{"compound": "TaP", "space_group": "I4₁md", "method": "PBE", "volume [Å³ per atom]": 15.8}
{"compound": "BaSnS₃", "space_group": "P6₃/mmc", "method": "revPBE", "volume [Å³ per atom]": 27.8}
{"compound": "Ni₂AgCu₃", "space_group": "Pm", "system": "biaxial ε∥ = +1.2%, (001) plane", "method": "EAM (force field)", "volume [Å³ per atom]": 12.9}
{"compound": "Ni₃Fe", "space_group": "Pmmn", "method": "PET-OMat-S (machine-learned potential)", "volume [Å³ per atom]": 11.0, "experiment": "Ni3Fe (Pm-3m): volume 11.14 Å³/atom (diffraction)"}
{"compound": "CdZnS2", "space_group": "P3m1", "system": "+1% uniaxial strain along [0001]", "method": "Stillinger-Weber (force field)", "volume [Å³ per atom]": 22.3}
{"compound": "Sn2Si5C2Ge5", "space_group": "R3m", "method": "PBE", "volume [Å³ per atom]": 20.4}
{"compound": "TaVN₂", "space_group": "Amm2", "method": "PBEsol", "volume [Å³ per atom]": 9.6}
{"compound": "Sc₃In₂N₅", "space_group": "I4/mmm", "method": "PBE", "volume [Å³ per atom]": 12.1}
{"compound": "ScInO₃", "space_group": "I4/mcm", "method": "PBE", "volume [Å³ per atom]": 13.1}
{"compound": "SrGa2Se4", "space_group": "Cccm", "method": "PBEsol", "volume [Å³ per atom]": 26.1}
{"compound": "AgCu₂Sn", "space_group": "Pmm2", "method": "LDA", "volume [Å³ per atom]": 15.1}
{"compound": "Co₃Pt₂Ni₃", "space_group": "P4̄m2", "system": "biaxial ε∥ = -0.8%, (001) plane", "method": "SevenNet-l3i5 (machine-learned potential)", "volume [Å³ per atom]": 12.0}
{"compound": "Hf3CN2", "space_group": "P2/m", "system": "+1% biaxial strain in the (100) plane", "method": "PET-OMAD-S (machine-learned potential)", "volume [Å³ per atom]": 11.8}
{"compound": "YLuO3", "space_group": "P3m1", "method": "PBE", "volume [Å³ per atom]": 13.2}
{"compound": "In₂PAs", "space_group": "P3m1", "method": "PBEsol", "volume [Å³ per atom]": 26.8}
{"compound": "YB₆", "space_group": "Pm3̄m", "system": "biaxial ε∥ = +0.75%, (111) plane", "method": "CHGNet 0.3.0 (machine-learned potential)", "volume [Å³ per atom]": 9.8}
{"compound": "GeSi₂N₄", "space_group": "P2₁/m", "system": "biaxial ε∥ = +0.5%, (010) plane", "method": "PET-OMat-S (machine-learned potential)", "volume [Å³ per atom]": 11.4}
{"compound": "MnCo", "space_group": "R3̄m", "system": "under uniaxial strain of +1% in the [112̄0] direction", "method": "MEAM (force field)", "volume [Å³ per atom]": 11.5}
{"compound": "HfCoGa", "space_group": "P6̄2m", "system": "biaxial ε∥ = -3%, (101̄0) plane", "method": "PBEsol", "volume [Å³ per atom]": 14.2}
{"compound": "Ba₂SnTiO₆", "space_group": "Amm2", "system": "under uniaxial strain of +1% in the [001] direction", "method": "r2SCAN", "volume [Å³ per atom]": 13.7}
{"compound": "HfPtS₄", "space_group": "C2/m", "method": "PBE+D3(BJ)", "volume [Å³ per atom]": 20.1}
{"compound": "Ag2NiO2", "space_group": "R-3m", "method": "PBE", "volume [Å³ per atom]": 12.4, "experiment": "volume 11.82 Å³/atom (diffraction)"}
{"compound": "SbBN₂", "space_group": "P3̄m1", "method": "r2SCAN+rVV10", "volume [Å³ per atom]": 14.0}
{"compound": "Ge₂Si", "space_group": "P3m1", "system": "biaxial ε∥ = +4.5%, (0001) plane", "method": "rev-vdW-DF2", "volume [Å³ per atom]": 24.4}